Within r2SCAN+D3(BJ), C8H9NS (P-1) is found to have a volume of 10.0 Å³ per atom.
SnU (Pm3̄m) was studied in PBEsol, where its volume equals 24.9 Å³ per atom.
LiPd₈ (I4/mmm) was studied in HSE06, where its density of states within about 0.2 eV of the Fermi level equals 0.866 states/eV per atom.
Within PET-OMat-S+D3(BJ) (machine-learned potential), COS (R3m) (under 2 GPa pressure) (remark: without LO-TO splitting) is found to have a top optical phonon of 2030 cm⁻¹. When COS (R3m) is measured, the highest zone-centre phonon is 2004 cm⁻¹ (film, 65 K, infrared transmission at normal incidence).
HfFeBC (P4/nmm) (+1.5% biaxial strain in the (001) plane) was studied in LDA (remark: not the ground state), where its net moment equals 0.29 μB per atom.
Fe₂VScC (P4/mmm) was studied in LDA, where its density of states within about 0.2 eV of the Fermi level equals 1.315 states/eV per atom.
WLuN₃ (C2/m) was studied in PBEsol (remark: doubtful: the gap is so narrow that the bands may be inverted), where its hole mass (harmonic mean over directions) equals 1.489 m_e.
Within r2SCAN, AlCdRh₄Sc₂ (P4/mmm) is found to have an energy of formation of -0.93 eV per atom.
Al₈Hg (I4/mmm) was studied in r2SCAN, where its density equals 4.611 g/cm³, its mean distance to the nearest neighbour equals 2.799 Å, its lattice constant a equals 8.624 Å, its lattice constant c equals 4.033 Å and its mean distance from the Hg site to its 12 nearest neighbours equals 2.909 Å.
Ni₂IrV₂Si₄ (P3m1) ([0001] axis strained uniaxially by +1%) was studied in PBEsol, where its net moment equals 0.17 μB per atom.
Ir₄FeRu (Pmmm) was studied in PBEsol (remark: doubtful), where its magnetocrystalline anisotropy (positive for an easy axis) equals -0.271 meV/atom and its magnetocrystalline anisotropy per volume (positive for an easy axis) equals -3.221 MJ/m³.
CuPd₅Co₂ (I4/mmm) was studied in MACE-MPA-0 (machine-learned potential), where its shear modulus (Hill average) equals 65.44 GPa, its Young's modulus (Hill average) equals 172.0 GPa, its elastic constant C11 equals 255.5 GPa, its elastic constant C12 equals 73.63 GPa, its elastic constant C13 equals 133.7 GPa and its elastic constant C33 equals 194.8 GPa.